First-principles data

When LaOY2Zr (space group No. 123) is calculated with GGA-PBEsol, the bulk resistivity × MFP, basal plane is 16.05 10⁻¹⁶ Ω m², the ρ0 × λ (∥ c) is 12.10 10⁻¹⁶ Ω m², the ν_VRH is 0.256, the longitudinal sound speed in the polycrystalline material is 4.715 km s⁻¹, the polycrystalline transverse sound velocity is 2.702 km s⁻¹ and the Debye temperature from elastic constants is 315.4 K.
We ran LDA on In4N3P (space group No. 8) and found that its E_f is -0.05 eV per atom.
When CuPd2V (space group No. 123) is calculated with HSE, the E_f is -0.23 eV per atom.
We ran PET-MAD-S 1.6 (machine-learned potential) on aluminium orthovanadate (space group No. 216) (remark: without LO-TO splitting) and found that its highest phonon wavenumber at q = 0 (without LO–TO splitting) is 1016 1/cm.
We ran HSE on Au (space group Fm-3m) (-3% biaxial strain in the (111) plane) (remark: doubtful) and found that its strain energy per atom is 20.13 meV/atom.
We ran r2SCAN+rVV10 on Pb7HgTe8 (space group Pmmm) (remark: doubtful: it includes the strain energy of another functional's geometry) and found that its E_f is -0.42 eV per atom.
We ran GGA-PBEsol on Al4Pt2RhRu (space group No. 99) and found that its incompressibility is 210 GPa.
We ran TASK on Be2Cd2HgTe5 (space group No. 160) and found that its hole effective mass (harmonic mean over directions) is 0.289 m0.
We ran HSE on Ga4HgP4Te (space group No. 160) and found that its calculated band-gap energy is 0.38 eV.
We ran HSE on Ba2FeO6Sb (space group No. 225) (remark: not the ground state) and found that its V/N is 13.2 Å³ per atom.
When Bi3Ge2Mg2P (space group No. 5) ([001]–[010] shear strain: +6.75%) is calculated with r²SCAN (remark: doubtful: the gap is so narrow that the bands may be crossed or inverted), the calculated minimum direct energy gap is 0.145 eV.
We ran AM05 on wurtzite-stannite CdCu2S4Si (P = 7.5 GPa) and found that its V/N is 17.6 Å³ per atom. In the lab, CdCu2S4Si (Pmn21) at ambient pressure shows a volume of 19.24 Å³/atom (diffraction).
We ran MACE-MPA-0 (machine-learned potential) on LaAlGe (space group P-6m2) and found that its E_f is -0.71 eV per atom.
We ran PET-OMat-S (machine-learned potential) on TaNi6Si4 (space group P-6m2) (remark: without LO-TO splitting) and found that its highest phonon wavenumber at q = 0 (without LO–TO splitting) is 445 1/cm.
When Ag2Br6Hf (space group No. 162) is calculated with r2SCAN+rVV10, the calculated band-gap energy is 2.39 eV.
We ran GGA-PBEsol on As5In8PSb2 (space group No. 160) and found that its E_f is -0.14 eV per atom.
When CuSnY (space group No. 186) is calculated with LDA, the V/N is 20.2 Å³ per atom.
When C3MoNTi3 (space group No. 160) is calculated with r2SCAN+SOC (remark: doubtful: it includes the strain energy of another functional's geometry), the E_f is -1.05 eV per atom.
We ran GGA-PBEsol on CdCs2Na2P2 (space group No. 166) (remark: doubtful) and found that its average electronic part of the relative permittivity is 5.626, its lattice thermal conductivity (κxx + κyy + κzz)/3 at room temperature is 0.496 W/m-K, its lattice thermal conductivity perpendicular to the c axis at room temperature is 0.514 W/m-K, its lattice thermal conductivity parallel to c (300 K) is 0.460 W/m-K, its directionally averaged lattice thermal conductivity at room temperature without isotope scattering is 0.497 W/m-K and its isotropically averaged refractive index n(λ → ∞) is 2.372.
We ran DD-r2SCANH on hexagonal GaInO3 (space group No. 194) (uniaxial strain ∥ [11-20]: -1.5%) and found that its calculated minimum direct energy gap is 4.633 eV. Measurements on unstrained GaInO3 (β-Ga2O3 type, C2/m) find a band gap of 3.3 eV (approximate).
When AlGa3N2P2 (space group No. 156) is calculated with GGA-PBEsol (remark: doubtful: differences from other cells or methods may come from unequal k-meshes, smearings or other settings; without LO-TO splitting), the highest phonon wavenumber at q = 0 (without LO–TO splitting) is 628 1/cm.
When Pb4Se3S5 (space group Cm) is calculated with GGA-PBEsol, the E_f is 0.00 eV per atom.
We ran GGA-PBEsol on Ba2SnO4 (space group P21/m) and found that its V/N is 19.8 Å³ per atom. Experimentally, Ba2SnO4 (I4/mmm) has a volume of 16.17 Å³/atom (diffraction).
We ran PET-OMat-S (machine-learned potential) on MgPb5SSe5 (space group No. 10) (+1.5% (001) biaxial strain) (remark: without LO-TO splitting) and found that its highest phonon wavenumber at q = 0 (without LO–TO splitting) is 193 1/cm.
When NbN (space group P-62m) is calculated with HISS, the calculated band-gap energy is 0.00 eV. In the lab, NbN (δ, cubic, Fm-3m) shows a band gap of 0 eV (a metal, no gap).
When infinite-layer SrCuO2 (space group P4/mmm) is calculated with AM05, the V/N is 13.1 Å³ per atom.
We ran HSEsol on BeSeTe4Zn4 (space group No. 44) (+1% (100) biaxial strain) and found that its calculated minimum direct energy gap is 2.163 eV.
When CdLi2Rb2Se4Zn (space group No. 21) is calculated with G0W0+BSE, the BSE refractive index at 589 nm is 2.385.
We ran r2SCANh on MgO2Rb2 (space group No. 72) and found that its V/N is 18.8 Å³ per atom.
We ran HSE on AlO3Sb (space group No. 160) and found that its calculated minimum direct energy gap is 4.311 eV.
We ran GGA-PBEsol on MgO5V2 (space group No. 63) and found that its magnetic moment is 0.25 μB per atom.
We ran r²SCAN on MgTiF6 (space group Fm-3m) (on the lattice of MgZrF6) and found that its lowest zone-center optical phonon frequency (negative if imaginary) is 94.24 1/cm, its average electronic part of the relative permittivity is 2.081, its isotropically averaged refractive index n(λ → ∞) is 1.443 and its extraordinary minus ordinary refractive index is 0.000.